D022 VPt3 (space group I4/mmm) was studied in PBE, where its cell parameter a equals 3.889 Å and its unit-cell parameter c equals 7.919 Å. In the lab, VPt3 (I4/mmm) shows a = 3.86 Å (TiAl3 type (DO22)).
Within optB86b-vdW, rutile ZnF2 is found to have a volume of 11.8 Å³/atom. When it is measured, the volume is 11.56 Å³/atom (diffraction).